DFT results

We ran SevenNet-0 (machine-learned potential) on Zn5CdS3Se3 in #8 ((001) plane strained biaxially by -0.5%) and found that its strain energy is 0.308 meV/atom and its average in-plane stress (tensile positive) is -0.433 GPa. We ran DFT-r2SCAN on ordered Hf0.25Ti0.75Si in #6 and found that its average volume per atom is 15.3 Å3/atom. We ran DFT-PBEsol on Al3InSn2O8 in #8 and found that its directional harmonic mean hole mass ⟨1/m_h*⟩⁻¹ is 1.035 m_e. When an atomically thin sheet of ZnGeSe2 is calculated with DFT-PBEsol, the enthalpy of formation is -0.28 eV/atom. When antiperovskite PbCa3O in #221 is calculated with MACE-MPA-0 (machine-learned potential), the average volume per atom is 23.6 Å3/atom. Experimentally, PbCa3O (Pm-3m) has a volume of 22.77 Å³/atom (diffraction). When ordered Sc0.5Ga0.5N in #156 (same cell size and shape as InGaN2) is calculated with SCAN, the theoretical bandgap is 2.43 eV. We ran DFT-PBEsol on Mn2PBr in P3m1 (on the lattice of Mn2PI) and found that its magnetic moment is 2.00 μ_B/atom. When NiSc2TbC4 in #12 is calculated with DFT-PBE, the average volume per atom is 12.1 Å3/atom. We ran MACE-MPA-0+D3(BJ) (machine-learned potential) on B-Nb2O5 and found that its enthalpy of formation is -2.71 eV/atom. When Nb2O5 (phase not stated) is measured, the formation enthalpy is -1940 kJ/mol (298 K). We ran PET-MAD-S 1.6 (machine-learned potential) on Cd2CaP2 in #164 and found that its bulk modulus is 59 GPa. When B2AlAsSb2 in P3m1 is calculated with PBE+D3, the theoretical bandgap is 0.67 eV. When AlMoTi2C2 in #186 (pressurized to 2.5 GPa) is calculated with RPBE, the DOS within ~0.4 eV of E_F is 0.361 states/eV per atom. We ran DFT-PBEsol on VHfSiO6 in #156 (pressurized to 10 GPa) and found that its DOS within ~0.2 eV of E_F is 0.535 states/eV per atom, its spin polarization near the Fermi level is 100 % and its maximum atom-resolved spin moment is 1.207 μ_B. When TiZrPb2O6 in #99 (-3.6% equibiaxial strain in (110), other strain components zero) is calculated with DFT-PBEsol, the strain energy is 34.24 meV/atom and the average in-plane stress (tensile positive) is -12.48 GPa. When lautite (CuAsS) in #62 is calculated with r2SCAN+rVV10, the DOS within ~0.4 eV of E_F is 0.073 states/eV per atom. We ran DFT-PBEsol on Al4CoRh in #123 and found that its DOS within ~0.2 eV of E_F is 0.435 states/eV per atom.